First-principles data

Ta₅Pd₂ (No. 139); r2SCAN meta-GGA; lattice parameter a: 3.285 Å; unit-cell parameter c: 22.15 Å; mass density: 15.53 g/cm3; average distance from each atom to its closest neighbor: 2.769 Å
K₂LaYO₄ (No. 10), under +1.12% shear between [010] and [001]; DFT (PBEsol) (remark: without LO-TO splitting); highest Γ-point phonon frequency: 479 cm⁻¹
wurtzite-kesterite Cu₂ZnSiS₄, +2% strain along the [100] axis, no transverse cell relaxation; DFT (PBEsol); theoretical band-gap energy: 1.50 eV [experiment: unstrained Cu2ZnSiS4 (α): band gap = 3.0 eV (approximate value)]
PdPt₃Ni₄Ge₂Si₂ (No. 107); DFT (PBEsol); longitudinal wave speed cL in a polycrystal: 5.011 km s⁻¹; transverse elastic wave velocity in the polycrystal: 2.331 km s⁻¹; θD from elastic constants: 332.9 K
Hf₃ZrV₄Sn₄ (No. 38); r2SCAN meta-GGA; theoretical band-gap energy: 0.00 eV
ScIrGa₂ (No. 63), under an applied pressure of 3 GPa; optB88-vdW; N(E) within ~0.2 eV of EF: 0.606 states/eV per atom
BiIn2SbTe6 (Pm), +1.5% biaxial strain in the (001) plane; r²SCAN+D3(BJ); lattice parameter a: 7.547 Å; unit cell dimension b: 4.365 Å; unit-cell parameter c: 10.37 Å; mass density: 6.654 g/cm3; average distance from each atom to its closest neighbor: 2.976 Å; minimum first-shell distance around In: 2.891 Å
Na₂AgInSe₂ (No. 187); DFT (PBEsol); theoretical band-gap energy: 0.00 eV
SrSc₂Se₄ (No. 227), cell parameters taken from SrLu₂Se₄; WC; theoretical band-gap energy: 1.68 eV
hcp In (No. 194); DFT (PBEsol); atomic volume: 25.7 Å³/atom [experiment: In (I4/mmm): volume = 26.02 Å³/atom (diffraction)]
Li₂ZnAsS₄ (No. 121); PET-OMAD-S (machine-learned potential) (remark: without LO-TO splitting); highest Γ-point phonon frequency: 383 cm⁻¹
Mg₂CdHgZnS₅ (No. 8); DFT (PBEsol); VRH shear modulus G: 19.62 GPa; polycrystalline Young's modulus (Hill): 53.24 GPa; maximum phonon frequency at Γ (simulation cell): 352.2 cm⁻¹; Mg₂Hg₂ZnS₅–Mg₂Cd₂ZnS₅ mixing energy (Cm endmembers as reference): 0.314 meV atom⁻¹; Poisson's ratio (Hill): 0.357; longitudinal wave speed cL in a polycrystal: 4.535 km s⁻¹